Calculated properties

| Crystal | Symmetry | Case | Theory | Remark | Result | experimental value |
|---|---|---|---|---|---|---|
| RhPd2 | P-3m1 | neutral Rh-on-Pd antisite defect (Rh_Pd), 27-atom simulation cell, Pd-rich chemical potentials | MACE-MPA-0 (machine-learned potential) | - | energy of formation -0.04 eV | - |
| La3AgGeS7 | P6_3 | neutral S monovacancy (V_S) (site 3 of 3), 24-atom host supercell | rSCAN | - | computed width of the largest electronic gap close to E_F 2.054 eV; computed highest occupied to lowest unoccupied eigenvalue gap 2.054 eV | undoped La3AgGeS7 (hexagonal, P63): band gap 2.5 eV |
| Hf5CN4 | I4/m | - | r2SCAN meta-GGA | - | volume per atom 11.7 Å^3/atom | - |
| RhNiAs | P4/nmm | neutral Ni monovacancy (V_Ni), 24-atom host supercell | r2SCAN meta-GGA | - | electronic density of states near the Fermi level (within about 0.4 eV) 0.230 states/eV per atom | - |
| 2H-molybdenum diselenide | - | biaxially strained by +3% in the (0001) plane | HSE03 | doubtful: the step to a band edge, which was taken from another method's bands, may not hold here | computed width of the largest electronic gap close to E_F 0.950 eV; computed highest occupied to lowest unoccupied eigenvalue gap 0.950 eV | unstrained MoSe2 (P63/mmc): band gap 1.1 eV (indirect) |
| Cd6ZnHg3Se2Te8 | C2 | - | SevenNet-0 (machine-learned potential) | - | incompressibility 36 GPa | - |
| cobalt aluminide (CoAl) | R-3m | (10-10) slab, film thickness 4.6 Å | DFT (PBEsol) | - | E_vac − E_F 4.37 eV | - |
| HfSnO4(010) | P2_1/m | film thickness 6.9 Å | DFT (PBE) | - | electron affinity (EA) 4.09 eV | - |
| Nb4AsP3 | Pmm2 | neutral Nb monovacancy (V_Nb) (site 1 of 4), 32-atom host supercell | r2SCAN meta-GGA | - | average outward displacement of the defect's nearest neighbors -0.004 Å; largest displacement of a host atom 0.059 Å | - |
| BiSbTe3 | R3m | sheet, 3 layers | PET-MAD-S 1.6+D3(BJ) (machine-learned potential) | - | cleavage energy 0.35 J m⁻² | - |
| 1T-PtSSe | - | free-standing 2D crystal, 1 layer thick | DFT-LDA | doubtful | ionisation energy 6.53 eV | - |
| CdZn5O6 | P3m1 | Fe dopant on a Zn site (Fe_Zn) (site 2 of 5), 1 out of 20 | DFT (PBEsol) | - | length of lattice vector a 3.267 Å; lattice parameter c 16.16 Å; doped-site bond distance d_avg, averaged over the 4 nearest neighbours 1.922 Å; lattice volume change on a per-atom basis 0.347 % | - |
| SnPtSe4 | P-3m1 | Cr dopant on a Pt site (Cr_Pt), 1 out of 4 | r2SCAN+rVV10 | - | electronic density of states near the Fermi level (within about 0.4 eV) 0.208 states/eV per atom; spin polarisation in the vicinity of the Fermi level 11.21 %; total spin moment per cell 2.758 μB; maximum atom-resolved spin moment 2.944 μB | - |
| TlPbI3 | Cmcm | - | DFT (PBE) | - | computed width of the largest electronic gap close to E_F 2.028 eV; computed highest occupied to lowest unoccupied eigenvalue gap 2.028 eV | band gap 2.23 eV (powder, 295 K, diffuse reflectance) |
| Cs12Bi3Sb | Pm-3m | - | PET-OMAD-S+D3(BJ) (machine-learned potential) | - | formation energy per atom -0.47 eV atom⁻¹ | - |
| HfSnPt2S8 | C2/m | - | rev-vdW-DF2 | doubtful: it includes the strain energy of another functional's geometry | energy relative to the composition-weighted average of HfPtS4 and SnPtS4 in their P2/m forms 24.96 meV/atom | - |
| Li2Fe2PAs | P4mm | Se dopant on a P site (Se_P), 1 out of 4 | MACE-MPA-0 (machine-learned potential) | - | substitution energy 0.23 eV | - |
| Al5P2As3(100) | I-4m2 | film thickness 7.9 Å | HSE06 hybrid DFT | - | ionisation energy 5.96 eV | - |
| MoAl5 | P6322 | (10-10) surface, 12.7 Å film | DFT (PBEsol) | - | surface energy γ 2.10 J m⁻² | - |
| MgCdZnS3 | P3m1 | Te dopant on a S site (Te_S) (next to 3 Cd and 3 Zn), 1 out of 12 | DFT (PBEsol) | - | substitution energy 1.29 eV | - |
| TiSnO4(010) | Cmmm | film thickness 13.4 Å | DFT (PBE) | - | computed minimum direct band gap 1.794 eV | - |
| Sn3Si5 | Amm2 | - | PET-OMat-S (machine-learned potential) | - | formation energy per atom 0.16 eV atom⁻¹ | - |
| FeNiTlS2(100) | I-4m2 | film thickness 5.5 Å | DFT (PBEsol) | not the ground state | average nearest-neighbor distance ⟨d_NN⟩ 2.284 Å; distance between the top and bottom atomic planes of the slab 4.625 Å; shortest interatomic contact 2.043 Å | - |
| alpha-quartz SiO2 | P3221 | N substituting for O, 16.7% N | PBE+D3(BJ) | - | total spin moment per cell 1 μB; maximum atom-resolved spin moment 0.545 μB | - |
| AlN | F-43m | (110) surface, 12.4 Å film | r2SCAN meta-GGA | - | surface energy γ 2.52 J m⁻² | - |
| PbCdSSe | R3m | In dopant on a Pb site (In_Pb), 1 out of 7 | DFT (PBE) | - | computed width of the largest electronic gap close to E_F 0.215 eV; computed highest occupied to lowest unoccupied eigenvalue gap 0.000 eV | - |
| GaAl4Sb5 | Imm2 | (100) surface, 8.7 Å film | r2SCAN meta-GGA | - | ionisation energy 5.04 eV | - |
| SnGeSb2Te5(010) | Cm | film thickness 12.4 Å | DFT (PBE) | - | ionisation energy 4.55 eV | - |
| Pt3PdBi8(0001) | R-3 | film thickness 3.9 Å | DFT (PBE) | - | E_vac − E_F 3.94 eV | - |
| NbWS3Te | P3m1 | In dopant on a W site (In_W), 1 out of 4 | PBE+D3(BJ) | - | electronic density of states near the Fermi level (within about 0.4 eV) 0.614 states/eV per atom | - |
| Ga2Te2ClI | P2/m | - | PET-MAD-S 1.6+D3(BJ) (machine-learned potential) | without LO-TO splitting | highest-frequency Γ mode without LO–TO splitting 368 cm^-1 | - |
| Sb4S3Te3 | Cm | free-standing 2D crystal, 2-layer slab | vdW-DF-C09 | doubtful | ionisation energy 4.45 eV | - |